HgGa4P4Se [R3m] by DFT-r2SCAN => computed bandgap energy 1.2 eV
Li$_7$N$_2$Cl [R$\bar{3}$m, no. 166] by an optimally tuned hybrid => computed bandgap energy 3.1 eV
Sr$_3$PbTe$_4$ [P4/mmm, no. 123] by DFT-HSE06 => computed bandgap energy 1.8 eV
(H$_3$O)$_2$Sr(SO$_4$)$_2$ [R$\bar{3}$, no. 148] by r2SCAN+rVV10 => computed bandgap energy 6.7 eV
Mg$_3$N$_2$ [P$\bar{3}$m1, no. 164] by r2SCANh => computed bandgap energy 3.0 eV; vs experimental value: Mg3N2 (Ia-3): band gap 2.8 eV
LiGaO$_2$ [Pmc2$_1$, no. 26] by DFT-r2SCAN => computed bandgap energy 3.8 eV; vs experimental value: LiGaO2 (orthorhombic, Pna21): band gap 5.6 eV
TlI [I4$_1$md, no. 109] by DFT-HSE06 => computed bandgap energy 2.9 eV; vs experimental value: TlI (Cmcm): band gap 2.79 eV
FeSeS [P2$_1$/c, no. 14] by DFT-HSE06 => computed bandgap energy 1.9 eV